First-principles data

compound; symmetry; system; functional; remark; result; measured
P2 S8 Zn3; P4̄n2; -; DFT (r2SCAN); -; "unit-cell parameter a 7.830 Å; lattice constant c 9.115 Å"; a = 7.823, c = 9.053 Å (diffraction)
Ba3P3O10Cl; Pca21; -; vdW-DF-cx; -; E_f -2.81 eV atom⁻¹; -
rhombohedral Sb₂Te₃; R3̄m; -; MS2; -; bulk modulus K 10 GPa; bulk modulus 30.2 GPa (powder, high-pressure X-ray diffraction)
OsSe2; Pa-3; -; hybrid DFT (HSE06); -; calculated minimum direct band gap 0.93 eV; -
Ga1 P1; -; -; r2SCAN+D4; -; "single-crystal elastic constant C33 145 GPa; single-crystal elastic constant C44 74.3 GPa; single-crystal elastic constant C66 74.3 GPa"; C44 70.47 GPa (single crystal, 300 K)
H1 Na1; Fm3̄m; -; DFT (r2SCAN); -; atomic volume 13.7 Å³/atom; volume 14.53 Å³/atom (diffraction)
Co1 Zr2; I4/mcm; -; vdW-DF2; -; E_f -0.29 eV atom⁻¹; formation enthalpy -79.19 kJ/mol (298 K, direct synthesis calorimetry)
SrGeO3; Pm-3m; -; r2SCAN0; -; "single-crystal elastic constant C33 366 GPa; single-crystal elastic constant C44 178 GPa; single-crystal elastic constant C66 178 GPa"; -
cubic TiC; -; -; DFT (PBE); -; bulk modulus K 252 GPa; bulk modulus 242 GPa (rock-salt)
zero-dimensional perovskite Cs4PbBr6; R-3c; on the r2SCAN+rVV10 structure; G0W0@r2SCAN, plus r2SCAN's shift by spin-orbit coupling; -; calculated minimum direct band gap 5.40 eV; optical gap 3.6 eV (powder, 295 K, diffuse reflectance)
Cs1 Dy1 Te3 Zn1; Cmcm; r2SCAN+rVV10 optimized structure; B3LYP; 4f levels left out; calculated minimum direct band gap 2.50 eV; band gap 2.12 eV (approximate value)
V₂AlC MAX phase; P6₃/mmc; -; HSE06+D3; -; atomic volume 11.1 Å³/atom; -
zircon DyVO₄; -; -; rev-vdW-DF2; -; atomic volume 13.4 Å³/atom; volume 13.34 Å³/atom (diffraction)
empressite (AgTe); -; -; vdW-DF3-opt2; -; E_f -0.01 eV atom⁻¹; -
WCl4; C2/m; -; r2SCAN+D4; -; μ_spin(W) 0.00 μ_B; -
lacunar spinel GaV4Se8; F-43m; -; r2SCAN+D4; -; calculated bandgap energy 0.00 eV; band gap 0.17 eV (cubic lacunar spinel, single crystal, 300 K, infrared reflectivity)
magnetite (Fe3O4); Fd-3m; -; vdW-DF2; -; "single-crystal elastic constant C33 209 GPa; single-crystal elastic constant C44 59.4 GPa; single-crystal elastic constant C66 59.4 GPa"; C44 97.1 GPa (magnetite, single crystal, 298 K)
B1 Br3 O7 Pb7; C2/c; -; DFT (r2SCAN); -; "unit-cell parameter a 16.481 Å; lattice parameter b 8.952 Å; lattice constant c 21.544 Å; beta 98.19 °"; -
Eu1 Ge3 Ir1; I4mm; -; HSEsol; -; "unit-cell parameter a 4.401 Å; lattice constant c 9.948 Å"; a = 4.43, c = 10.041 Å (tetragonal BaNiSn3-type, powder XRD)
Tl2Ba2CaCu2O8; I4/mmm; -; HSE06+D3; -; "unit-cell parameter a 3.825 Å; lattice constant c 29.489 Å"; a = 3.86, c = 29.39 Å (Bi2212 type)
I2 O6 Pd1; Pbca; -; hybrid DFT (HSE06); -; calculated bandgap energy 3.11 eV; -
Nd3 Te4; I4̄3d; -; vdW-DF3-opt2; -; E_f -1.47 eV atom⁻¹; -
Rh2S3; Pbcn; -; r2SCANh; -; calculated bandgap energy 1.10 eV; band gap 0.8 eV (orthorhombic, thermal gap)
spinel CdCr₂S₄; -; -; hybrid DFT (HSE06); -; atomic volume 19.4 Å³/atom; volume 19.05 Å³/atom (diffraction)